DFT results

| Formula | Space group | Method | Mean atomic volume [Å³ per atom] | measured |
|---|---|---|---|---|
| rhombohedral Co3Cu intermetallic | R-3m, No. 166 | MACE-MPA-0 (machine-learned potential) | 11.2 | - |
| tetragonal NaHgPS4 | I-4, No. 82 | DFT-PBEsol | 26.3 | - |
| orthorhombic CdTe (cadmium telluride) | Pnma, No. 62 | DFT-r2SCAN | 34.9 | CdTe (F-43m): volume = 34.01 Å³/atom (diffraction) |
| monoclinic NiCu3Al2 intermetallic | C2/m, No. 12 | DFT-r2SCAN | 12.4 | - |
| RhPt5 | P4/mmm | PET-MAD-S 1.6 (machine-learned potential) | 15.1 | - |
| tetragonal YbFe4Ge2 (ytterbium iron germanide) | P42/mnm, No. 136 | SevenNet-l3i5 (machine-learned potential) | 14.5 | volume = 14.47 Å³/atom (diffraction) |
| NbMo4Cr | P4/mmm | r2SCAN+rVV10 | 15.2 | - |
| NbSnPb | Cc | PET-MAD-S 1.6 (machine-learned potential) | 23.4 | - |
| orthorhombic Al2BN3 | Amm2, No. 38 | optPBE-vdW | 11.6 | - |
| rock-salt FeO | - | PET-OMat-S (machine-learned potential) | 10.6 | volume = 10.12 Å³/atom (298 K, diffraction) |
| cubic TaVRuAl intermetallic | F-43m, No. 216 | DFT-PBEsol | 14.7 | - |
| trigonal Ge3SSe5 | P31m, No. 157 | r2SCAN+D3(BJ) | 22.3 | - |
| triclinic Nb3V3Mo6Si4 (niobium vanadium molybdenum silicide) | P1, No. 1 | PET-MAD-S 1.6 (machine-learned potential) | 14.6 | - |
| WSe3 | P21/m | rVV10 | 21.6 | - |
| Nb2Ni7 | C2/m | SevenNet-l3i5 (machine-learned potential) | 12.2 | - |
| triclinic Tc2PdPtO8 (technetium palladium platinum oxide) | P-1, No. 2 | SevenNet-0 (machine-learned potential) | 11.3 | - |
| orthorhombic CoNi2Cu4 intermetallic | Immm, No. 71 | MACE-MPA-0 (machine-learned potential) | 11.5 | - |
| monoclinic In2Ga2S3Se | Cm, No. 8 | DFT (LDA) | 23.9 | - |
| tetragonal SrAg2Bi2 intermetallic | P4/nmm, No. 129 | DFT-PBEsol | 27.4 | - |
| hexagonal SrCaSn intermetallic | P-62m, No. 189 | GAM | 38.0 | SrCaSn (Pnma): volume = 35.12 Å³/atom (diffraction) |
| Sn3Ge3Se4Te2 | Cm | PET-OMat-S (machine-learned potential) | 27.9 | - |
| monoclinic Zn2Hg2TeSe3 | Cm, No. 8 | DFT-PBEsol | 26.9 | - |
| orthorhombic Cu2HgSiSe2Te2 | Fmm2, No. 42 | AM05 | 25.5 | - |
| trigonal Y2CF2 | P-3m1, No. 164 | DFT-r2SCAN | 14.7 | - |
| ZrNi3Zn2 | P-3m1 | DFT-r2SCAN | 13.1 | - |
| Co5Pt4 | I4/mmm | DFT-r2SCAN | 13.0 | - |
| orthorhombic AgIn5 intermetallic | Cmmm, No. 65 | DFT-PBEsol | 23.6 | - |
| NiAgAl2 | P4/mmm | DFT-PBEsol | 13.8 | - |
| FeSb2F8 | C2/m | DFT-HSE06 | 15.8 | - |
| Ba6GaBi2 | P-62m | DFT-r2SCAN | 43.6 | - |
| monoclinic La2Ni2Sn intermetallic | P2/m, No. 10 | DFT-PBEsol | 21.9 | - |
| monoclinic Ge5Se5S | Cm, No. 8 | DFT-PBEsol | 21.5 | - |